Computed values

PBEsol predicts that Ti2HfGeO8 in Immm, #71 has a V/N of 11 Å^3/atom.

PBEsol gives ordered Ba2Zn0.75Cd0.25 in C2/m, #12 a V/N of 41 Å^3/atom.

r²SCAN gives AgC2N3 in Pnma a V/N of 15 Å^3/atom. When AgC2N3 (Pnma) is measured, the volume is 14.53 Å³/atom (diffraction).

r²SCAN predicts that K2TeBr4I2 in I4/m, #87 has a V/N of 37 Å^3/atom.

PBEsol predicts that TiZr3Ta4Si4 in C2/m, #12 has a V/N of 17 Å^3/atom.

LDA gives Cs2TeCl4I2 in I4/mmm, #139 (at 4.5 GPa) a V/N of 29 Å^3/atom.

PBEsol gives Sc2O2Se in P-3m1 (-1% uniaxial strain along [0001]) a V/N of 14 Å^3/atom.

PBEsol gives VTaN2 in P-6, #174 a V/N of 10 Å^3/atom.

r²SCAN gives InSc2YN4 in I4/mmm, #139 (+1% [110] uniaxial strain) a V/N of 13 Å^3/atom.

PET-OMat-S (machine-learned potential) gives Nb2Pb in I4/mmm a V/N of 20 Å^3/atom.

N12 gives Pb3Sn3S2Se4 in C2, #5 a V/N of 27 Å^3/atom.

PET-MAD-S 1.6 (machine-learned potential) gives Zn4SeSPo2 in I-4, #82 a V/N of 26 Å^3/atom.